Simulation summary

orthorhombic Nb1 Si2 Zr1 in Pmc2_1; PBE+rVV10L (remark: doubtful: it includes the strain energy of another functional's geometry); formation energy -0.76 eV/atom
NiPt in Pm-3m; SevenNet-l3i5 (machine-learned potential); formation energy -0.03 eV/atom [observed: NiPt (P4/mmm): formation enthalpy -19 kJ/mol (298 K, calorimetry)]
cubic Ba1 O6 Pb1 Ti2 in Fm-3m; MACE-MPA-0+D3(BJ) (machine-learned potential); formation energy -2.92 eV/atom
cubic PdSe2; LAK (remark: doubtful: it includes the strain energy of another functional's geometry); formation energy -0.20 eV/atom
monoclinic O9 Pb3 Ti1 Zr2 in Pm; PBE (remark: doubtful: it includes the strain energy of another functional's geometry); formation energy -2.40 eV/atom
tetragonal Ba2 Co1 Nb1 O6 in P4/mmm; PBE; formation energy -2.38 eV/atom
orthorhombic Cu1 O8 S2 Y1 in Amm2; LDA; formation energy -2.07 eV/atom
orthorhombic O6 Pb1 Sn1 Ti2 in Pmm2; PBE; formation energy -1.70 eV/atom
trigonal ordered MoSe0.25Te1.75 in P3m1; PBE (remark: doubtful: it includes the strain energy of another functional's geometry); formation energy -0.26 eV/atom
trigonal Au1 B1 S2 in P3m1; r²SCAN; formation energy 0.07 eV/atom
Cs3NbO8 in I-42m; r2SCAN+D3(BJ) (remark: doubtful: it includes the strain energy of another functional's geometry); formation energy -1.57 eV/atom
tetragonal Ba3 S9 Ti2 Zr1 in P4mm; SevenNet-l3i5 (machine-learned potential); formation energy -1.68 eV/atom
rhombohedral Ca2 Cd1 O5 Zn2 in R3m; LDA (remark: doubtful: it includes the strain energy of another functional's geometry); formation energy -1.98 eV/atom
monoclinic Hf1 Mo1 O4 in P2_1; PBEsol (remark: doubtful: it includes the strain energy of another functional's geometry); formation energy -2.60 eV/atom
rhombohedral Cl1 Cs1 I1 K1 in R3m; r²SCAN; formation energy -2.02 eV/atom
monoclinic O4 Se1 Sn1 in C2/c; PBEsol; formation energy -0.85 eV/atom
rhombohedral O4 Sr1 Zn3 in R-3m; SevenNet-l3i5+D3(BJ) (machine-learned potential); formation energy -1.63 eV/atom
monoclinic Cu2 O1 Se1 in C2; PBE (remark: doubtful: it includes the strain energy of another functional's geometry); formation energy -0.25 eV/atom
HgFeAl4Se8 in F-43m; PET-OMat-S (machine-learned potential); formation energy -0.61 eV/atom
BiPO5 in Cc; MACE-MPA-0 (machine-learned potential); formation energy -1.62 eV/atom
scheelite-type YAsO4; r2SCAN+rVV10 (remark: doubtful: it includes the strain energy of another functional's geometry); formation energy -2.72 eV/atom
BiRuO3 in R3m; MACE-MPA-0 (machine-learned potential); formation energy -1.00 eV/atom
cubic Bi1 Ga1 Mo6 in Pm-3; rev-vdW-DF2 (remark: doubtful: it includes the strain energy of another functional's geometry); formation energy 0.19 eV/atom
B2 TaMo; optB88-vdW; formation energy -0.19 eV/atom